Calculated properties

PbSi3C2Ge2 (Cm, no. 8) | DFT-PBE | cell volume per atom: 17.3 Å^3/atom
InSc2 (P6_3/mmc, no. 194) | PET-OMAD-S (machine-learned potential) | cell volume per atom: 22.3 Å^3/atom
L12 PtNi3, (001) biaxial strain, ε = +1.5% | PET-OMat-S (machine-learned potential) | cell volume per atom: 12.3 Å^3/atom
Li4MgGeO4 (C2/m), at 7.5 GPa | DFT-PBEsol | cell volume per atom: 8.6 Å^3/atom
InAgPCl (P-6m2, no. 187), at 4 GPa | DFT-PBE | cell volume per atom: 24.3 Å^3/atom
Si2GeO6 (C222, no. 21), (001) biaxial strain, ε = +1% | PET-OMAD-S+D3(BJ) (machine-learned potential) | cell volume per atom: 14.6 Å^3/atom
FeB2O4F (P1, no. 1) | PBE+U | cell volume per atom: 8.7 Å^3/atom
InGa2N3 (P-3m1, no. 164) | PET-OMat-S+D3(BJ) (machine-learned potential) | cell volume per atom: 10.6 Å^3/atom
MoHfP2 (Imm2, no. 44) | SevenNet-0 (machine-learned potential) | cell volume per atom: 16.2 Å^3/atom
AlTaO4 (aluminum tantalate) (C2/m, no. 12), uniaxial strain ε = -0.5% along [010] | PET-OMat-S+D3(BJ) (machine-learned potential) | cell volume per atom: 11.9 Å^3/atom [expt.: unstrained AlTaO4 (C2/m): volume = 11.73 Å³/atom (diffraction)]
PbMg (P4/mmm, no. 123), (001) biaxial strain, ε = +3.6% | r2SCAN+D3(BJ) (remark: doubtful: it relaxed to a cell whose proportions differ from the given one's by over 8%) | cell volume per atom: 25.6 Å^3/atom
CuAu-ordered GaAs0.5Sb0.5 | DFT-PBEsol (remark: doubtful) | cell volume per atom: 25.6 Å^3/atom
AlGaIn4As6 (P3m1, no. 156) | PET-OMAD-S (machine-learned potential) | cell volume per atom: 26.4 Å^3/atom
TaNbZr2Si4 (Pmmm), at 2.5 GPa | PET-OMat-S (machine-learned potential) | cell volume per atom: 16.7 Å^3/atom
ZrTiN2 (P4/mmm) | DFT-r2SCAN | cell volume per atom: 11.0 Å^3/atom
α-platinum dioxide (P-3m1, no. 164), (0001) biaxial strain, ε = +2.4% | PBE+D3(BJ) | cell volume per atom: 12.1 Å^3/atom
InP (indium phosphide), uniaxial strain ε = +1% along [111] | Vashishta (force field) | cell volume per atom: 25.4 Å^3/atom [expt.: unstrained InP (F-43m): volume = 25.27 Å³/atom (diffraction)]
ordered CdS0.5Se0.5 (Cc, no. 9) | SevenNet-0 (machine-learned potential) | cell volume per atom: 28.1 Å^3/atom
MoTiCN (P3m1, no. 156), uniaxial strain ε = +1% along [0001] | DFT-PBEsol | cell volume per atom: 10.1 Å^3/atom
ordered In0.75Ga0.25As0.25Sb0.75 (Amm2, no. 38) | PET-MAD-S 1.6 (machine-learned potential) | cell volume per atom: 31.7 Å^3/atom
MoReO6 (Amm2, no. 38) | rVV10 | cell volume per atom: 12.6 Å^3/atom
GaIn2P2As (Imm2, no. 44) | SevenNet-0 (machine-learned potential) | cell volume per atom: 25.3 Å^3/atom
HP3-silicon disulfide | PET-OMat-S+D3(BJ) (machine-learned potential) | cell volume per atom: 21.3 Å^3/atom [expt.: volume = 21.34 Å³/atom (diffraction)]
ZrSiO4 (R-3m), at 8 GPa | PET-OMAD-S (machine-learned potential) | cell volume per atom: 20.9 Å^3/atom [expt.: ZrSiO4 (I41/amd) at ambient pressure: volume = 10.99 Å³/atom (diffraction)]
Pd3TaTi2Si3 (Amm2, no. 38) | DFT-PBEsol | cell volume per atom: 14.6 Å^3/atom
beta-cobalt | DFT-r2SCAN | cell volume per atom: 10.9 Å^3/atom [expt.: volume = 11.13 Å³/atom (291 K, diffraction)]
ordered Sn0.4375Ge0.1875Si0.375 (Pm, no. 6), (010) biaxial strain, ε = +1.5% | PET-MAD-S 1.6 (machine-learned potential) | cell volume per atom: 27.4 Å^3/atom
Zn2Nb (Fd-3m, no. 227) | DFT-PBEsol | cell volume per atom: 14.5 Å^3/atom [expt.: Zn2Nb (P63/mmc): volume = 15.02 Å³/atom (diffraction)]
WHfO4 (Cmmm), +2.4% biaxial strain in the (001) plane | MACE-MPA-0 (machine-learned potential) (remark: doubtful: it relaxed to a cell whose proportions differ from the given one's by over 8%) | cell volume per atom: 13.0 Å^3/atom
Au2MgP (Cmcm, no. 63) | MACE-MPA-0 (machine-learned potential) (remark: doubtful: it relaxed to a cell whose proportions differ from the given one's by over 8%) | cell volume per atom: 19.1 Å^3/atom
Fe4In2O9 (Pbam, no. 55) | PBE+U | cell volume per atom: 15.5 Å^3/atom
ordered Ga0.5Al0.5P (R3m, no. 160) | GFN1-xTB (tight binding) | cell volume per atom: 21.9 Å^3/atom